Calculated properties

[DFT-PBE] MnCoAs (space group P4/nmm): net magnetic moment μ = 1.05 μ_B/atom
[DFT-PBEsol] YBaCuFeO5 (space group #99), ε_biax = -1.5% in the (001) plane: net magnetic moment μ = 0.49 μ_B/atom
[PBE+D3(BJ)] MoVS4 (space group P-6m2): net magnetic moment μ = 0.13 μ_B/atom
[DFT-PBE] W8Cr2Re5 (space group #136): net magnetic moment μ = 0.17 μ_B/atom
[LDA (VWN)] chromium silicon telluride (space group #148): net magnetic moment μ = 0.60 μ_B/atom; vs experimental value: saturation moment per atom = 0.572 μB (single crystal, 2 K, SQUID magnetometry)
[vdW-DF-cx] CuMnO2 (space group #2), ε_biax = +1.2% in the (100) plane: net magnetic moment μ = 0.00 μ_B/atom
[DFT-HSE06] AuAlCr4S8 (space group F-43m), spins ferromagnetic: net magnetic moment μ = 0.86 μ_B/atom
[r²SCAN+rVV10] Sr2RhO4 (space group I4/mmm), at 6 GPa: net magnetic moment μ = 0.16 μ_B/atom